LAK run on tetragonal zirconium oxide finished: atomic volume = 11.7 Å^3/atom; vs expt.: volume = 11.16 Å³/atom (diffraction)
GGA-PBE run on BaTiO3 (Amm2) finished: lowest optical phonon frequency at Γ (imaginary shown as negative) = -51.88 cm^-1, average ε∞ = 5.559, static refractive index n(0) averaged over directions = 2.358; vs expt.: refractive index = 2.395 (orthorhombic, at 589 nm, least principal value); BaTiO3 (P4mm): electronic permittivity = 5.8 (square of refractive index)
r²SCAN run on hexagonal GePd6Si2 (P-62m, hexagonal), +3% (0001) biaxial strain, out-of-plane dimension fixed (remark: doubtful) finished: energy difference ΔE with respect to the unstrained lattice = 29.47 meV/atom
AM05 run on tetragonal GeSc2Se2Te2 (I-4m2, tetragonal) (remark: doubtful: the gap is so narrow that the bands may be crossed or inverted) finished: calculated direct gap Eg,dir = 0.326 eV
GGA-PBE run on rhombohedral Ge2SiZr (R3m, rhombohedral) finished: calculated band gap Eg = 0.15 eV
GFN1-xTB (tight binding) run on TiSe2 (P42/nmc) (remark: doubtful: it relaxed to a cell whose proportions differ from the given one's by over 8%) finished: atomic volume = 19.5 Å^3/atom; vs expt.: TiSe2 (P-3m1): volume = 21.60 Å³/atom (diffraction)
GGA-PBE run on tetragonal BeSe (beryllium selenide) (P4_2/mnm, tetragonal) finished: theoretical density = 4.016 g/cm³, mean nearest-neighbor separation = 2.222 Å, unit cell dimension a = 6.293 Å, c = 3.675 Å, shortest distance between beryllium and a neighbouring atom = 2.222 Å; vs expt.: BeSe (sphalerite, F-43m): density = 4.315 g/cm³
PET-OMAD-S (machine-learned potential) run on tetragonal C2ScTlZn (P-4m2, tetragonal), at 10 GPa finished: atomic volume = 14.6 Å^3/atom
Stillinger-Weber (force field) run on ordered Mo0.25W0.75S0.5Se1.5, two-dimensional structure, strained +1.5% along both in-plane axes finished: energy difference ΔE with respect to the unstrained lattice = 6.169 meV/atom, mean in-plane stress (σxx + σyy)/2 (negative in compression) = 2.079 N/m
PET-MAD-S 1.6 (machine-learned potential) run on trigonal ordered Sc0.25In0.5Al0.25N (P3m1, trigonal) finished: heat of formation = -0.86 eV atom⁻¹
SevenNet-l3i5 (machine-learned potential) run on cubic Mn2Te4Zn (Fd-3m, cubic), +1.6% (110) biaxial strain, out-of-plane dimension fixed finished: energy difference ΔE with respect to the unstrained lattice = 5.231 meV/atom, ⟨σ∥⟩ (tension positive) = 1.815 GPa
GGA-PBEsol run on orthorhombic CdMg2Se6W (Imm2, orthorhombic) finished: heat of formation = -0.41 eV atom⁻¹
LDA run on orthorhombic Mo2N4NbTi (Pmmm, orthorhombic) finished: average DOS within approximately ±0.2 eV of the Fermi level = 0.589 states/eV per atom
LDA run on monoclinic Al5GaP5Sb (Cm, monoclinic) (remark: doubtful) finished: orientationally averaged effective hole mass (harmonic average) = 0.302 m0
PET-MAD-S 1.6 (machine-learned potential) run on orthorhombic CGeMgS (Pmm2, orthorhombic) (remark: without LO-TO splitting) finished: highest optical phonon frequency at Γ = 692 cm^-1
WC run on rhombohedral AlAs5Ga3Tl (R3m, rhombohedral) finished: calculated band gap Eg = 0.00 eV
GGA-PBE run on Cu3Au-type Ir3Nb finished: B0 = 317 GPa
PET-OMat-S (machine-learned potential) run on monoclinic Co2Fe2NiPd (Cm, monoclinic) (remark: without LO-TO splitting) finished: highest optical phonon frequency at Γ = 264 cm^-1
HSE06 run on Sc2Te3 (scandium sesquitelluride), two-dimensional structure, -1% uniaxial strain along the shortest lattice vector finished: calculated band gap Eg = 1.24 eV
CHGNet 0.3.0 (machine-learned potential) run on fluorite-type SrCl2 (Fm-3m), +2% biaxial strain in the (001) plane finished: atomic volume = 29.7 Å^3/atom; vs expt.: unstrained SrCl2 (Fm-3m): volume = 28.23 Å³/atom (diffraction)
PET-OMat-S+D3(BJ) (machine-learned potential) run on monoclinic ordered AgPTe1.5S1.5 (Cm, monoclinic) finished: heat of formation = -0.05 eV atom⁻¹
RPBE run on hexagonal ordered NbS0.5Se1.5 (P-6m2, hexagonal), under biaxial strain of +0.5% in the (0001) plane (remark: doubtful) finished: average DOS within approximately ±0.4 eV of the Fermi level = 0.713 states/eV per atom
GGA-PBE run on tetragonal K2PtBr4 (potassium tetrabromoplatinate) (P4/mmm, tetragonal), under biaxial strain of +2.4% in the (001) plane finished: calculated direct gap Eg,dir = 1.457 eV
r²SCAN run on SnSi2O6 (C222), on the lattice of GeSi2O6 finished: calculated band gap Eg = 3.95 eV